In the lab, CuInS2 (I-42d) shows a band gap of 1.53 eV (chalcopyrite, single crystal, 300 K, spectroscopic ellipsometry) and a band gap of 1.53 eV (chalcopyrite, 300 K). roquesite (copper indium sulfide) was studied in DFT-HSE06, where its theoretical direct gap Eg^dir equals 1.20 eV and its bandgap calculated with spin–orbit coupling (SOC) equals 1.19 eV.